Simulation summary

LDA gives ordered Sn<sub>0.375</sub>Si<sub>0.625</sub> in #35 (+2% uniaxial strain along [100]) a calculated electronic band gap of 0.0 eV.

HSE06 gives NaAlO2 in Fd-3m a calculated electronic band gap of 2.9 eV.

TPSS predicts that WSTe in P-6m2 (on the lattice of ReSTe) has a calculated electronic band gap of 0.0 eV.

AM05 predicts that 2H-gallium antimonide (-1% biaxial strain in the (10-10) plane) (remark: doubtful: so small a gap may close between the k-points) has a calculated electronic band gap of 0.0 eV. In experiments on GaSb (P63mc), the band gap is 0.84 eV (nanostructure, monochromated valence EELS onset).

HSE03 predicts that Ge<sub>2</sub>MgO<sub>7</sub>Sr<sub>2</sub> in #113 has a calculated electronic band gap of 5.2 eV.

LDA predicts that pyrite-type CdS<sub>2</sub> has a calculated electronic band gap of 1.0 eV.

GW (G₀W₀@PBEsol) gives Ge2As2Te5 in P-3m1 (+1.6% biaxial strain in the (0001) plane) (remark: doubtful: the step to a band edge, which was taken from another method's bands, may not hold here) a calculated electronic band gap of 0.3 eV.

LDA predicts that ordered W<sub>0.2</sub>Mo<sub>0.8</sub> in #69 has a calculated electronic band gap of 0.0 eV.

HSE06@PBE predicts that Au<sub>3</sub>RbSe<sub>2</sub> in #164 (+3.6% biaxial strain in the (0001) plane) has a calculated electronic band gap of 2.1 eV.

PBE0 gives ordered Si<sub>0.5</sub>Ge<sub>0.5</sub> in #62 a calculated electronic band gap of 1.5 eV. Experiment gives Si0.5Ge0.5 (alloy, amorphous) an optical gap of 1.43 eV (film, hydrogenated a-Si,Ge:H, about 50 at.% Ge, magnetron sputtered, Tauc plot).

LDA gives C<sub>4</sub>MoSi<sub>3</sub> in #156 (+4.5% shear strain between [11-20] and [1-100]) a calculated electronic band gap of 0.0 eV.

HSE06@PBE predicts that Ga4GeS8 in C2/m has a calculated electronic band gap of 1.3 eV.

HSEsol predicts that ordered PbSe<sub>0.5</sub>Te<sub>0.5</sub> in #123 has a calculated electronic band gap of 0.5 eV. Experimentally, PbSe0.5Te0.5 (alloy, Fm-3m) has a band gap of 0.3 eV (300 K, optical gap).

WC predicts that Hf3TiC4 in Cmmm (+4.5% shear strain between [010] and [100]) has a calculated electronic band gap of 0.0 eV.

GFN1-xTB (tight binding) gives ordered Mo<sub>0.5</sub>W<sub>0.5</sub>Se<sub>2</sub> in #164 a calculated electronic band gap of 1.0 eV. As measured, Mo0.5W0.5Se2 (monolayer, P63/mmc) has an optical gap of 1.65 eV (monolayer, 12 K, photoluminescence).

PBE0@PBE predicts that In2GaN3 in P3m1 (+4.5% shear strain between [1-100] and [0001]) has a calculated electronic band gap of 1.7 eV.

LDA gives Ge<sub>7</sub>Se<sub>6</sub>Te in #12 (at 3 GPa) a calculated electronic band gap of 0.0 eV.

HSE06@PBE predicts that CaMg<sub>2</sub>Sb<sub>2</sub> in #164 (-0.75% biaxial strain in the (0001) plane) has a calculated electronic band gap of 1.4 eV.

HSE06@PBE predicts that ordered Mg<sub>0.75</sub>Zn<sub>0.25</sub>O in #25 (+1.5% biaxial strain in the (010) plane) has a calculated electronic band gap of 3.5 eV.

PBE predicts that a sheet of BiNbS2Se2 (+1.5% biaxial strain in its plane) has a calculated electronic band gap of 0.6 eV.

PBE predicts that zirconium orthosilicate in #216 (on the lattice of GeSiO4) has a calculated electronic band gap of 5.1 eV. Measurements on unstrained ZrSiO4 (amorphous) find a band gap of 6.0 eV.

GW (G₀W₀@PBE) gives ordered Cd<sub>0.5</sub>Zn<sub>0.5</sub>Se<sub>0.5</sub>S<sub>0.5</sub> in #25 a calculated electronic band gap of 1.6 eV. Experiment gives Cd0.5Zn0.5Se0.5S0.5 (wurtzite, P63mc) a band gap of 2.43 eV (film, 300 K, optical transmission).

LDA predicts that O<sub>6</sub>Pb<sub>2</sub>SnTi in #123 has a calculated electronic band gap of 2.4 eV.

TPSS gives ordered YGa<sub>0.5</sub>Al<sub>0.5</sub>N<sub>2</sub> in #10 a calculated electronic band gap of 1.1 eV.